CdSb4Te7 (space group P-3m1); rev-vdW-DF2; formation energy per atom -0.2 eV per atom
RhCo3 (space group P-6m2); PBEsol+SOC; net magnetic moment μ 1.4 μB/atom
intermetallic YCoNi₃Sn₆ (space group Cm, No. 8), (001)-plane biaxial strain: -1%; MACE-MPA-0 (machine-learned potential); average volume per atom 19 Å³ per atom
ZrWMn4 (space group F-43m); WC; DOS within ~0.2 eV of E_F 1.693 states/eV per atom
SbIn₃S₄Te₂ (space group Cm, No. 8), under uniaxial strain of +1.6% in the [001] direction; r2SCAN; average volume per atom 33 Å³ per atom
iron indium silicide Fe₂InSi (space group P4/mmm, No. 123); r2SCAN (remark: doubtful: it relaxed to a cell whose proportions differ from the given one's by over 8%); net magnetic moment μ 0.9 μB/atom
C₁₈H₁₆S₂ (space group P2₁/c, No. 14), pressurized to 3 GPa; TASK (remark: doubtful); hole eff. mass (directional harmonic avg.) 2.687 m₀
tin molybdenum sulfide SnMoS₄ (space group P2/m, No. 10); SCAN; DOS within ~0.2 eV of E_F 0.383 states/eV per atom
intermetallic Pt₃Ni (space group P4/mmm, No. 123), under uniaxial strain of +1.6% in the [001] direction; vdW-DF-C09; net magnetic moment μ 0.3 μB/atom
MnPd3PtNi3 (space group P-4m2); TASK (remark: doubtful); DOS within ~0.2 eV of E_F 0.846 states/eV per atom; spin polarization near the Fermi level -61.13 %; max. atomic spin moment m_s 4.012 μB
ordered ReSi₀.₅Ge₀.₅ (space group P2₁, No. 4); SevenNet-0 (machine-learned potential); VRH shear modulus G 30.78 GPa; VRH-averaged elastic modulus E 87.94 GPa; Voigt-Reuss-Hill Poisson ratio ν_VRH 0.428; isotropic aggregate V_P 4.256 km s⁻¹; isotropic aggregate V_S 1.506 km s⁻¹; θ_D from the mean sound velocity 209.1 K
indium tin telluride In₂SnTe (space group I4̄2d, No. 122); HSE06; calculated smallest valence-to-conduction band gap at the same k-point 0.250 eV
MoC (space group F-43m); GW (G₀W₀@PBE); DOS within ~0.2 eV of E_F 0.589 states/eV per atom; average v_F 3.860 10⁵ m/s
Ge₂H₁₂B₂N₂ (space group P2₁/c, No. 14); SCAN; m_e* 0.74 m₀
intermetallic FePt₃ (space group I4/mmm, No. 139), (001)-plane biaxial strain: -0.75%; HSE06; DOS within ~0.2 eV of E_F 0.579 states/eV per atom; spin polarization near the Fermi level -33.04 %; max. atomic spin moment m_s 3.733 μB [observed: unstrained FePt3 (Cu3Au type, Pm-3m): ordered moment = 3.3 μB (for Fe, atomically ordered, neutron diffraction)]
ordered Cd₀.₄Zn₀.₆Se₀.₆Te₀.₄ (space group R3m, No. 160), pressurized to 2 GPa; HSE06; calculated E_gap 0.9 eV
CuHg2AlTe4 (space group Pmn21); GW (G₀W₀@HSE06); strong-absorption onset (α = 10 μm⁻¹) 2.216 eV; reflectance at 589 nm 32.57 %; real part of the complex refractive index at 589 nm 3.630; 589 nm extinction coefficient 0.314; real part of the complex refractive index at 193 nm 1.753; 193 nm extinction coefficient 2.273
intermetallic Ti₂Ag (space group Cmmm, No. 65); HSE06; DOS within ~0.4 eV of E_F 0.633 states/eV per atom; spin polarization near the Fermi level 12.78 %; max. atomic spin moment m_s 1.224 μB
sodium bismuth lead oxide NaBiPb₂O₆ (space group P4mm, No. 99); PBEsol (remark: doubtful); hole eff. mass (directional harmonic avg.) 1.522 m₀
Ni2Se3 (space group R-3), -1.5% biaxial strain in the (0001) plane, other dimensions held; WC; DOS within ~0.2 eV of E_F 0.599 states/eV per atom
molybdenum germanide MoGe₂ (space group P6₂22, No. 180), (0001)-plane biaxial strain: +1.5%; PBEsol; strain energy 6.441 meV per atom; mean biaxial stress (tension positive) 4.502 GPa
intermetallic TaCo₆Al₅ (space group Cmmm, No. 65); PBEsol; net magnetic moment μ 0.2 μB/atom
Sc2ZrIn (space group P4/mmm); RPA@r2SCAN; formation energy per atom -0.3 eV per atom
CrRbS₂O₈ (space group P3̄, No. 147); TASK; net magnetic moment μ 0.2 μB/atom [observed: saturation moment per atom = 0.25 μB (powder, 1.8 K, magnetisation against field)]
barium iridium zinc sulfide Ba₂IrZnS₆ (space group Fm3̄m, No. 225); PBEsol; average volume per atom 21 Å³ per atom
intermetallic ZrFe₄Al₈ (space group I4/mmm, No. 139), pressurized to 5 GPa; r2SCAN; lattice constant a 8.495 Å; c lattice constant 4.897 Å; density ρ 4.985 g/cm3; average nearest-neighbour interatomic distance 2.524 Å; average of the 20 shortest interatomic distances from the Zr site 3.098 Å [observed: ZrFe4Al8 (I4/mmm) at ambient pressure: a = 8.631, c = 5.015 Å]
sodium nickel aluminum selenide NaNi₂AlSe₄ (space group I4̄2m, No. 121); vdW-DF; average volume per atom 22 Å³ per atom
lanthanum yttrium aluminum oxide LaYAl₂O₆ (space group Imm2, No. 44), pressurized to 9 GPa; HSE06@PBE; calculated E_gap 6.0 eV
intermetallic YCrPd₆ (space group P4/mmm, No. 123); PET-OMat-S (machine-learned potential) (remark: not the ground state); average volume per atom 16 Å³ per atom
Al₃Ga₄P₆As (space group R3m, No. 160), (101̄0)-plane biaxial strain: +0.5%; r2SCAN; calculated E_gap 1.6 eV
UPd2Sn3 (space group P6/mmm); PBEsol+D3(BJ) (remark: not the ground state); DOS within ~0.2 eV of E_F 1.502 states/eV per atom; spin polarization near the Fermi level 69.28 %; max. atomic spin moment m_s 2.674 μB
thallium gallium telluride TlGaTe₂ (space group I4/mcm, No. 140); PET-MAD-S 1.6 (machine-learned potential); average volume per atom 32 Å³ per atom [observed: volume = 30.48 Å³/atom (diffraction)]